{"compound": "TiGeTe4", "space_group": "Cmc2_1, orthorhombic", "method": "r2SCAN+rVV10+SOC", "calculated Eg (direct) [eV]": 0.328}
{"compound": "CsPbBr3(100)", "space_group": "Cmcm, orthorhombic", "system": "film 6.7 angstroms in thickness", "method": "HISS+SOC", "calculated Eg (direct) [eV]": 1.679}
{"compound": "Cu2ZnI4(101)", "space_group": "I-42m, tetragonal", "system": "film 15.9 angstroms in thickness", "method": "sX-LDA", "calculated Eg (direct) [eV]": 3.364, "experiment": "Cu2ZnI4 (I-42m): band gap = 3.1 eV (film, optical absorption)"}
{"compound": "MgZn2N2", "space_group": "P-3m1, trigonal", "method": "HISS", "calculated Eg (direct) [eV]": 2.232}
{"compound": "AgBr", "system": "(110)-cut slab, ~14 Å thick, outermost Ag replaced by Rb", "method": "HSEsol", "calculated Eg (direct) [eV]": 2.050}
{"compound": "AcCN2F(010)", "space_group": "P2_1/m, monoclinic", "system": "film 12.3 angstroms in thickness", "method": "HSE06", "calculated Eg (direct) [eV]": 4.604}
{"compound": "Cs2TiF4Cl2", "space_group": "C2/m", "method": "HISS+SOC", "calculated Eg (direct) [eV]": 5.676}
{"compound": "Lu2TiO5(001)", "space_group": "Cmcm, orthorhombic", "system": "film 5.1 angstroms in thickness", "method": "HSE03", "calculated Eg (direct) [eV]": 4.122}